cubic BiCs$_{3}$ in Fm$\bar{3}$m by HSE -> computed least direct gap 1.40 eV
L-SbOF in Pnma by HSE -> computed least direct gap 4.56 eV
BaCdSb in Cmc21 by r²SCAN -> computed least direct gap 0.87 eV
tetragonal F$_{6}$MgPb$_{2}$ in P4$_{2}$/mnm by HSE -> computed least direct gap 5.51 eV, density 6.02 g/cm³, energy above competing phases 70 meV/atom
monoclinic Cl$_{2}$N$_{2}$S$_{3}$ in P2$_{1}$ by r2SCAN+D4 -> computed least direct gap 1.34 eV
rhombohedral AgS$_{2}$Sc in R$\bar{3}$m by HSE -> computed least direct gap 2.93 eV
triclinic F$_{6}$ScTl$_{3}$ in P$\bar{1}$ by HSE -> computed least direct gap 4.73 eV
orthorhombic Fe$_{2}$O$_{5}$Sr$_{2}$ in Ima2 by r2SCAN+U -> computed least direct gap 2.31 eV; vs measured: Fe2O5Sr2 (Ima2): band gap 2.0 eV (film, optical transmission edge)
tetragonal InKSe$_{2}$ in I$\bar{4}$2d by HSEsol -> computed least direct gap 2.26 eV, density 4.06 g/cm³, energy above competing phases 36 meV/atom; vs measured: InKSe2 (C2/c): band gap 2.71 eV (film, UV/visible spectroscopy)
triclinic BeH$_{6}$MgNa$_{2}$ in P$\bar{1}$ by r²SCAN -> computed least direct gap 4.50 eV
rhombohedral As$_{2}$BaGeMg$_{4}$ in R$\bar{3}$m by HSE -> computed least direct gap 1.67 eV
tetragonal Cu$_{2}$O$_{4}$SrZn in I4mm by HSE -> computed least direct gap 2.35 eV, density 5.29 g/cm³
AlSiCN in P3m1 by r2SCANh -> computed least direct gap 5.49 eV, density 3.26 g/cm³, energy above competing phases 37 meV/atom
tetragonal Ba$_{2}$CuMoO$_{6}$ in I4/mmm by HSE -> computed least direct gap 3.16 eV, density 6.61 g/cm³
NaInSe2 in R-3m by HSE -> computed least direct gap 2.14 eV, density 5.09 g/cm³, energy above competing phases 24 meV/atom
trigonal Mo$_{2}$NaO$_{8}$Rb$_{3}$ in P$\bar{3}$m1 by HSE -> computed least direct gap 6.11 eV; vs measured: optical gap 4.84 eV (UV-vis-NIR diffuse reflectance edge)
cubic Cu$_{3}$NaS$_{4}$Zr in P$\bar{4}$3m by HSE -> computed least direct gap 3.17 eV
Rb2InAlH4 in Pmma by HSE -> computed least direct gap 1.35 eV
LiBaBr3 in Pnma by HSE -> computed least direct gap 4.91 eV
orthorhombic Ba$_{2}$O$_{3}$Pd in Immm by r²SCAN -> computed least direct gap 0.81 eV
cubic MgO$_{6}$PoRa$_{2}$ in Fm$\bar{3}$m by HSE -> computed least direct gap 1.79 eV
cubic CsSnBr3 in Pm-3m by HSE -> computed least direct gap 0.87 eV
tetragonal InLiSe$_{2}$ in P$\bar{4}$m2 by HSE -> computed least direct gap 2.16 eV; vs measured: InLiSe2 (Pna21): band gap 2.86 eV
orthorhombic CuKO$_{2}$ in Pmmm by r2SCAN+rVV10 -> computed least direct gap 1.37 eV
tetragonal Cl$_{2}$Tl in I4$_{1}$/a by HSE -> computed least direct gap 3.09 eV
tetragonal Cl$_{4}$Cs$_{2}$F$_{2}$Rh in I4/mmm by r2SCAN+rVV10 -> computed least direct gap 0.25 eV
wolframite-type NiMoO4 in P2/c by r²SCAN -> computed least direct gap 1.83 eV; vs measured: band gap 1.7 eV (polycrystal, 295 K, optical reflectance edge)
monoclinic Ba$_{5}$I$_{4}$Te$_{3}$ in C2/m by HSE -> computed least direct gap 3.13 eV
AgZnPS4 in I-4 by HSE -> computed least direct gap 3.68 eV; vs measured: AgZnPS4 (Pna21): band gap 2.76 eV (powder, optical gap)
rhombohedral Ba$_{2}$BrCuO$_{2}$ in R$\bar{3}$m by HSEsol -> computed least direct gap 3.80 eV, density 4.94 g/cm³, energy above competing phases -49 meV/atom
rhombohedral BBiO$_{3}$ in R$\bar{3}$c by HSE -> computed least direct gap 4.46 eV
rhombohedral CaLi$_{4}$P$_{2}$ in R$\bar{3}$m by HSE -> computed least direct gap 2.79 eV